{"formula": "Al₂SeS", "sg": "P3̄m1, #164", "xc": "PBE", "theoretical band gap Eg [eV]": 1.22}
{"formula": "FeSbO₄", "sg": "F222, #22", "case": "+2.4% isotropic strain within the (100) plane", "xc": "r²SCAN", "theoretical band gap Eg [eV]": 2.36}
{"formula": "InGaMgO4", "sg": "R3m", "case": "+1% uniaxial strain along [0001], other dimensions held", "xc": "PBEsol", "theoretical band gap Eg [eV]": 2.00}
{"formula": "BaSnO₂", "sg": "P4mm, #99", "xc": "LDA", "theoretical band gap Eg [eV]": 0.51}
{"formula": "La2YLuO6", "sg": "P3m1", "case": "-1.5% biaxial strain in the (0001) plane", "xc": "B3LYP", "theoretical band gap Eg [eV]": 6.11}
{"formula": "BaBiO₂Br", "sg": "I4mm, #107", "case": "+2% axial strain in the [110] direction", "xc": "GW (G₀W₀@PBE)", "theoretical band gap Eg [eV]": 2.59}
{"formula": "TaOS", "sg": "Pmn21", "case": "on the lattice of TaOSe", "xc": "PBE", "theoretical band gap Eg [eV]": 0.00}
{"formula": "SiGe₃O₈", "sg": "C2, #5", "case": "-1% axial strain in the [010] direction", "xc": "HSE06", "theoretical band gap Eg [eV]": 5.80}
{"formula": "SnGeBi4Se8", "case": "sheet, -1.2% biaxial strain in its plane", "xc": "LDA", "remark": "doubtful: the gap is so narrow that the bands may be crossed or inverted", "theoretical band gap Eg [eV]": 0.04}
{"formula": "SnSbBr", "sg": "P3m1, #156", "case": "fixed SnAsBr cell", "xc": "PBE+D3(BJ)", "theoretical band gap Eg [eV]": 0.00}
{"formula": "PbVS₃", "sg": "Pm3̄m, #221", "xc": "LDA+U", "theoretical band gap Eg [eV]": 0.00}
{"formula": "Li₂GaVO₄", "sg": "C2/m, #12", "case": "fixed Li₂GaAlO₄ cell", "xc": "PBEsol", "theoretical band gap Eg [eV]": 0.00}
{"formula": "CsPbBr₂Cl", "sg": "P4/mmm, #123", "case": "+2% isotropic strain within the (110) plane", "xc": "r2SCAN+rVV10", "theoretical band gap Eg [eV]": 1.75, "expt.": "unstrained CsPbBr2Cl (phase not stated): band gap 2.57 eV (polycrystal)"}
{"formula": "WZ AlAs", "case": "-3% equibiaxial strain in (101̄0), other strain components zero", "xc": "AM05", "theoretical band gap Eg [eV]": 1.54, "expt.": "unstrained AlAs (F-43m): band gap 2.16 eV"}
{"formula": "mitrofanovite Pt₃Te₄", "case": "+0.8% isotropic strain within the (0001) plane", "xc": "LAK", "theoretical band gap Eg [eV]": 0.00, "expt.": "unstrained Pt3Te4 (trigonal layered mitrofanovite, R-3m): band gap 0 eV (metallic, no gap)"}
{"formula": "GeSi₂N₄", "sg": "R3m, #160", "case": "+3.6% isotropic strain within the (112̄0) plane", "xc": "LDA", "theoretical band gap Eg [eV]": 2.06}
{"formula": "GaAl₂BN₄", "sg": "Pm, #6", "case": "12 GPa", "xc": "HSE06@PBE", "theoretical band gap Eg [eV]": 4.93}
{"formula": "CSi₇", "sg": "Pm, #6", "xc": "TPSS", "theoretical band gap Eg [eV]": 0.00}
{"formula": "Cu3PdN", "sg": "Pm-3m", "case": "+1.5% biaxial strain in the (110) plane", "xc": "PBE", "theoretical band gap Eg [eV]": 0.00}
{"formula": "NaLiTaNbO₆", "sg": "R3, #146", "case": "+3% isotropic strain within the (112̄0) plane", "xc": "HSE06@PBE", "theoretical band gap Eg [eV]": 4.86}
{"formula": "LuYO3", "sg": "P3m1", "case": "-1% uniaxial strain along [11-20]", "xc": "PBEsol", "theoretical band gap Eg [eV]": 4.32}
{"formula": "Na₂O", "sg": "Pn3̄m, #224", "xc": "LDA", "theoretical band gap Eg [eV]": 0.67}
{"formula": "CdI2-type HfSe₂", "xc": "GW (G₀W₀@PBE)", "theoretical band gap Eg [eV]": 0.95, "expt.": "band gap 1.13 eV"}
{"formula": "Al2CoCu", "sg": "P4/mmm", "xc": "PBE", "theoretical band gap Eg [eV]": 0.00}
{"formula": "GeSSe", "sg": "C2, #5", "case": "C2 configuration", "xc": "RPBE", "theoretical band gap Eg [eV]": 1.84}
{"formula": "beta-quartz SiO₂", "case": "6 GPa", "xc": "HSE06@PBE", "theoretical band gap Eg [eV]": 7.60, "expt.": "SiO2 (hexagonal, P3121) at ambient pressure: band gap 8.9 eV (direct)"}
{"formula": "Sc₅In₂N₇", "sg": "C2/m, #12", "xc": "PBEsol", "theoretical band gap Eg [eV]": 0.83}
{"formula": "A15 Ta3Si", "sg": "Pm-3n", "xc": "revPBE", "theoretical band gap Eg [eV]": 0.00, "expt.": "band gap 0 eV (A15, a metal, no gap)"}
{"formula": "TaNb3O8", "sg": "Cmmm", "xc": "PBE", "theoretical band gap Eg [eV]": 0.00}
{"formula": "SnHg₃Se₂Te₂", "sg": "Pm, #6", "xc": "LDA", "theoretical band gap Eg [eV]": 0.00}
{"formula": "PbSn₂C₃", "sg": "P3m1, #156", "case": "-1% axial strain in the [0001] direction", "xc": "GW (G₀W₀@PBE)", "theoretical band gap Eg [eV]": 0.35}
{"formula": "SrCaF₄", "sg": "R3̄m, #166", "case": "+3% equibiaxial strain in (0001), other strain components zero", "xc": "B3LYP", "theoretical band gap Eg [eV]": 9.02}